hexagonal ordered Mo<sub>0.5</sub>W<sub>0.5</sub>N<sub>2</sub> (P-6m2), (11-20) plane strained biaxially by +1% by CHGNet 0.3.0 (machine-learned potential) -> V/N 9.8 Å^3/atom
CaPdSi (P21/c) by HSE06 -> V/N 19.6 Å^3/atom
triclinic C<sub>11</sub>H<sub>17</sub>NO<sub>3</sub> (P1), P = 4 GPa by rVV10 -> V/N 7.0 Å^3/atom [measured: C11H17NO3 (P1) at ambient pressure: volume 8.79 Å³/atom (150 K, diffraction)]
YMnPtP2 (I-4m2) by SCAN+rVV10 -> V/N 14.8 Å^3/atom